AsCdK [P4/nmm] was studied in r2SCAN, where its cooling rate of a hot electron by polar phonons equals 0.375 eV/ps, its time between a hot electron's emissions of polar phonons equals 30.2 fs, its mass of a hot electron equals 0.134 mₑ and its difference 1/ε∞ − 1/ε0 behind the cooling equals 0.0557.
Within r2SCAN+rVV10, KBaP [F-43m] is found to have a density of 3.14 g/cm³ and a cohesive energy of 3.11 eV/atom.
Within r2SCAN, Pt4SiH2 [I4/mmm] is found to have a volume of 12.3 Å³/atom.
Measurements on Li2IrIn (Fm-3m) find a volume of 17.01 Å³/atom (diffraction). Within r2SCAN, Li2IrIn [F-43m] is found to have a volume of 15.3 Å³/atom.
Within r2SCAN, Ruddlesden-Popper MoO4Sr2 is found to have a volume of 14.2 Å³/atom.
Within r2SCAN, Reuss's bound at 300 K, CoNiBeSi [F-43m] is found to have a Reuss bulk modulus at 300 K by r2SCAN of 207 GPa.
PbCl2-type barium chlorobromide was studied in HSE06, where its calculated band gap equals 5.64 eV.
Within HSE06, AgF6KMg2 [P4/mmm] is found to have a calculated band gap of 5.30 eV.
Br6Cs2HgSr [I4/m] was studied in r2SCAN+rVV10, where its formation energy equals -1.71 eV/atom.
LuTe (lutetium monotelluride) [P63/mmc] was studied in r2SCAN, where its resistivity at 300 K of a square wire 8 nm wide in r2SCAN equals 52.3 μΩ cm.
Experiment gives InTe (I4/mcm) a formation enthalpy of -71.2 kJ/mol, or -0.369 eV/atom (298.15 K, direct synthesis in a calorimetric bomb). InTe (indium(II) telluride) [R3m] was studied in r2SCAN+rVV10, where its formation energy equals -0.44 eV/atom.
Ga3Mg5 [Pnma] was studied in r2SCAN, where its volume equals 19.5 Å³/atom.
Experiment gives WO3 (P21/c) a density of 7.16 g/cm³ (specific gravity) and a cohesive energy of 2439.8 kJ/mol (atomisation enthalpy at 298 K). WO3 (tungstia) [Cc] was studied in r2SCAN, where its density equals 5.70 g/cm³ and its cohesive energy equals 6.41 eV/atom.
Within r2SCAN, Li5CuIn3 [P3m1] is found to have a density of 4.70 g/cm³, an energy above competing phases of 28 meV/atom, a cohesive energy of 2.41 eV/atom and a states at Fermi level of 0.29 per eV per atom.
Se4Zr3 [P63/m] was studied in r2SCAN, where its formation energy equals -1.56 eV/atom.
CaMgO6Sn2 [R3] (carriers: electrons) was studied in full matrix elements in PBEsol, on HSE06's bands, where its electron mobility from full matrix elements equals 200 cm²/(V s).